First-principles data

With LDA (VWN), we obtain for TiTaRuCo (P4mm) a density of states within about 0.2 eV of the Fermi level of 1.084 states/eV per atom, a mean Fermi velocity of 2.678 10⁵ m/s, a spin polarisation near the Fermi level of -2.63 % and a largest spin moment on one atom of 0.741 μB.

Calculations on WS2 (tungsten disulfide) (P6_3/mmc) (+3.6% biaxial strain in (0001), no Poisson relaxation) with GFN1-xTB (tight binding) (remark: without LO-TO splitting) yield a highest zone-center phonon of 425 cm-1. In experiments on WS2 (P63/mmc), the highest zone-centre phonon is 438 cm⁻¹ (at 300 K, by infrared reflectance, on a pressed pellet).